Q: What does HSE give for Cs3CdH5 (I4/mcm)?
A: The computed bandgap is 3.64 eV.

Task: estimate the HISS+SOC result for In7As2Sb5 (R3m).
Answer: computed bandgap 0.00 eV

Q: What does r²SCAN give for AlBF4 (I-42m, #121) (in the unit cell of GaBF4)?
A: The computed bandgap is 3.75 eV.

Q: What does GAM give for Hf3NbN4 (hafnium niobium nitride) (Pmm2, #25)?
A: The computed bandgap is 0.00 eV.

Q: What does PBEsol0 give for In3Al2P2Sb3 (R3m) (+3% biaxial strain in the (0001) plane, other dimensions held)?
A: The computed bandgap is 0.85 eV.

Q: What does HSE give for half-Heusler TiPtGe (F-43m, #216) (uniaxial ε_[001] = +2%, ε_⊥ = 0)?
A: The computed bandgap is 1.58 eV.

Q: What does HSE give for NiSe (nickel selenide) (Fm-3m, #225) (remark: doubtful: a missing or small moment may come from starting with too little spin, or none)?
A: The computed bandgap is 0.00 eV.

In experiments on unstrained Si (diamond cubic, Fd-3m), the band gap is 1.12 eV (300 K, absorptance spectroscopy with Tauc analysis).
Task: estimate the EV93 result for bct Si (I4/mmm, #139) ([001] axis strained uniaxially by +1.5%).
Answer: computed bandgap 0.47 eV

Q: What does HSE give for Ca2RhAgGa intermetallic (Imm2, #44) (in the unit cell of Ca2RhCuGa)?
A: The computed bandgap is 0.00 eV.

Q: What does HSE03 give for ScCu4In (F-43m)?
A: The computed bandgap is 0.00 eV.

Q: What does rVV10 give for SnH3Cl (Cmc2_1, #36) (pressurized to 4 GPa)?
A: The computed bandgap is 3.78 eV.

Task: estimate the LDA result for MgHgSe2 (P4/mmm).
Answer: computed bandgap 0.00 eV

Q: What does GW (G₀W₀@r2SCAN) give for C2H3AgClN (P21/m) (at 6 GPa)?
A: The computed bandgap is 4.87 eV.

Q: What does HSE give for BaCaAs2 (P-6m2)?
A: The computed bandgap is 0.52 eV.

Q: What does r²SCAN give for MgGeAsP (I212121)?
A: The computed bandgap is 1.58 eV.

Q: What does HSE give for CoZrF6 (cobalt zirconium fluoride) (R-3, #148) (pressurized to 3 GPa)?
A: The computed bandgap is 5.03 eV.

Experiment gives Sn (α) a band gap of 0.0 eV (300 K, direct).
Task: estimate the WC result for hexagonal diamond Sn.
Answer: computed bandgap 0.00 eV

Q: What does SOGGA give for Ba4As2HBr (R-3m)?
A: The computed bandgap is 1.18 eV.

Task: estimate the HSE result for MnPt2Ga intermetallic (Fm-3m, #225).
Answer: computed bandgap 0.00 eV

Q: What does optB86b-vdW give for Ag2GeS2Te (Cmc21)?
A: The computed bandgap is 0.43 eV.

Task: estimate the DD-RSH-CAM result for 2H-CuAlO2 (P63/mmc) (+2% biaxial strain in the (11-20) plane, other dimensions held).
Answer: computed bandgap 3.97 eV

Task: estimate the PBEsol+DMFT result for Nb2CuSn intermetallic (P4/mmm, #123).
Answer: computed bandgap 0.00 eV

As measured, NbC (phase not stated) has a band gap of 0 eV (a metal, no gap).
Q: What does HSE give for NbC (niobium carbide) (Amm2, #38)?
A: The computed bandgap is 0.00 eV.

Q: What does evGW0@PBEsol give for CsAuS (cesium gold sulfide) (Cmcm, #63)?
A: The computed bandgap is 3.09 eV.